Calculations on a neutral O(i) center in ordered Hf0.5Zr0.5S2 (P-3m1) (+1.5% biaxial (0001) strain, 24-atom supercell, elemental reference states) with vdW-DF-cx yield a ΔEf of -1.4 eV.

With hybrid DFT (HSE06), we obtain for a (110) slab of AlAs (aluminum arsenide) (slab thickness = 6.1 Å) a calculated VBM–CBM gap of 0.9 eV. In the lab, bulk AlAs (F-43m) shows a band gap of 2.17 eV (300 K).

Calculations on the (100) surface of AuSn2 (Pbca) (10.6 Å film) with DFT (PBE) yield a work function φ of 4.2 eV.

With HSE06@PBE, we obtain for SnGeSeTe (P21/m) a calculated VBM–CBM gap of 0.8 eV.

With DFT (LDA), we obtain for a F(O) center (next to 1 W) in WO3 (tungstic oxide) (P4/nmm) (-0.8% (001) epitaxial strain, dopant fraction 1/24) a substitutional energy of -1.0 eV.

With DFT (PBEsol), we obtain for ordered In0.5Al0.5N(11-20) surface (R3m) (slab thickness = 9.9 Å) a calculated VBM–CBM gap of 0.9 eV. Experimentally, In0.5Al0.5N (alloy, wurtzite, P63mc) has an optical gap of 2.56 eV (film, sputtered on sapphire, degenerate n-type 10^20-10^21 cm-3, Burstein-Moss shifted).

Calculations on a neutral v(N) center (next to 1 Al and 3 Ga) in GaAl2N3 (P3m1) (24-atom supercell) with rSCAN (remark: doubtful) yield a net μ_spin per cell of 0.124 Bohr magnetons and a largest on-site spin moment of 0.014 Bohr magnetons.

With MACE-MPA-0 (machine-learned potential), we obtain for ordered CdS0.8Se0.2(100) surface (Imm2) (slab thickness = 4.2 Å) a surface energy γ of 0.2 J/m2.

Calculations on ordered In0.5Ga0.5N(11-20) surface (R-3m) (slab thickness = 7.8 Å) with DFT (PBEsol) yield a work function φ of 4.6 eV.

Calculations on Na2ZnSnO4 (C2/m) with DFT (PBEsol) (remark: doubtful) yield an orientationally averaged effective hole mass (harmonic average) of 1.760 m0.

Calculations on orthorhombic tridymite (silicon dioxide) (C222_1) with HSE06@PBE yield a calculated lowest direct band-gap energy E_dir of 7.294 eV. As measured, SiO2 (P42/mnm) has an optical gap of 8.75 eV (single crystal, 290 K, optical absorption threshold).

Calculations on InGaNSb(11-20) surface (R3m) (slab thickness = 5.8 Å) with DFT (PBEsol) yield a surface energy γ of 0.5 J/m2.

With DFT (PBEsol), we obtain for a P(S) center in wurtzite zinc(II) sulfide (25% P substitution) a calculated maximum gap around the Fermi energy of 0.934 eV and a calculated occupied-unoccupied gap of 0.000 eV. Experimentally, undoped ZnS (2H, P63mc) has a band gap of 3.91 eV (2 K, gap at Gamma).

Calculations on GaAlNP(11-20) surface (R3m) (slab thickness = 10.3 Å) with DFT (r2SCAN) yield a surface energy γ of 0.3 J/m2.

With DFT (PBEsol), we obtain for In2AlSb2As(010) surface (Imm2) (slab thickness = 13.3 Å) a surface energy γ of 0.5 J/m2.

With SCAN, we obtain for a neutral F(i) center in ordered MoSe1.5Te0.5 (P3m1) (24-atom supercell) a net μ_spin per cell of 0.911 Bohr magnetons and a largest on-site spin moment of 0.186 Bohr magnetons.

Calculations on Ta3Nb3HgSn (R3) with DFT (PBE) yield a density ρ of 12.64 g/cm³, an average nearest-neighbour interatomic distance of 2.721 angstrom, a lattice parameter a of 7.435 angstrom, a lattice parameter c of 9.392 angstrom, a mean bond length at the Nb site for 14-fold coordination of 3.089 angstrom and a mean bond length at the Ta site for 14-fold coordination of 3.087 angstrom.

Calculations on GeAsSe (Pnna) with DFT (LDA) (remark: doubtful: it includes the strain energy of another functional's geometry) yield a ΔEf of -0.1 eV atom⁻¹.

With PET-OMat-S (machine-learned potential), we obtain for YScInN3(100) surface (C2/m) (slab thickness = 14.7 Å) a surface energy γ of 2.1 J/m2.

With SCAN, we obtain for anatase-type zirconium oxide(001) surface (I4_1/amd) (slab thickness = 13.5 Å) an electron affinity χ of 2.6 eV. When ZrO2 (phase not stated) is measured, the electron affinity is 2.4 eV.

With DFT (PBEsol), we obtain for TiTaGe2(010) surface (Amm2) (slab thickness = 9.0 Å) a work function φ of 3.8 eV.

Calculations on CsRbSnI2Br4 (I-4m2) with DFT (LDA) yield a ΔEf of -1.5 eV atom⁻¹.

With DFT (r2SCAN), we obtain for LiGaGe (F-43m) a bulk modulus K of 57 GPa.

With DFT (PBEsol), we obtain for the (001) surface of rock-salt CaSe (Fm-3m) (8.8 Å film) a calculated lowest direct band-gap energy E_dir of 2.113 eV. Experimentally, bulk CaSe (Fm-3m) has a smallest direct gap of 4.9 eV.